First-principles data

Sn(TeO3)2 in P21; r²SCAN; atomic volume: 15.7 Å³/atom
BaMg7Hg2 in P4/mmm, wavelength: 633, thickness: 10; GGA-PBEsol; minimum principal-axis plasma energy ħω_p,min: 3.88 eV; reflectivity R(λ = 633 nm): 88 %; plasmonic FOM (−Re ε/Im ε) at 633 nm: 2.51; CIE L*: 95; CIELAB a*: -1; b* value: 2
RbKGe2I6 in P21; r²SCAN; atomic volume: 40.0 Å³/atom
Mg3BN3 in P-6m2; r²SCAN; ε_∞: 3.83
Ba(SCN)2 in Pmn21; HSE; computed min. direct gap: 4.65 eV
RbKP3 in Fmmm; an independent-particle absorption spectrum (r2SCAN+rVV10, shifted to HSE06's gap); photovoltaic efficiency limit for an absorber thickness of 50 nm: 14.1 %; birefringence (λ = 589 nm): 1.553; real part of the complex refractive index at 589 nm: 3.08; computed absorption onset relative to the band gap: 0.37 eV
strontium tellurite in P1, NM calculation; r²SCAN; atomic volume: 17.4 Å³/atom; vs experiment: SrTeO3 (C2): volume 17.89 Å³/atom (295 K, diffraction)
Ni2SbTe in P-6m2; r2SCAN+rVV10; density: 8.71 g/cm³; formation energy ΔE_cp relative to the most competing phases: 33 meV per atom; cohesive energy (E_coh): 4.00 eV/atom; density of states at the Fermi energy: 0.58 per eV per atom
AcGe3 in P63/mmc; r²SCAN; atomic volume: 23.6 Å³/atom
CaMgNH in P3m1; r²SCAN; ΔE_f: -0.84 eV/atom
TiNbSbO6 in C2, gap: G0W0, wavelength: 589, thickness: 500; r2SCAN with independent particles and G0W0's gap, where absorption reaches 1 per μm; absorption onset (α = 1 μm⁻¹): 3.83 eV
TaNbB4 in Pmmm; r²SCAN; density: 9.57 g/cm³; cohesive energy (E_coh): 7.25 eV/atom; density of states at the Fermi energy: 0.328 per eV per atom
LaCuP2 in P4/nmm; r2SCAN+rVV10; atomic volume: 18.8 Å³/atom
K4TeSe2 in R-3m; HSE; computed band gap: 2.15 eV
zinc-blende ZnS in F-43m; r²SCAN; electron effective mass m*: 0.20 m0; vs experiment: electron mass 0.2 m_e (infrared cyclotron resonance in pulsed fields)
Ca2Sn in Pnma; HSE; computed band gap: 0.27 eV; vs experiment: band gap 0.9 eV (298 K)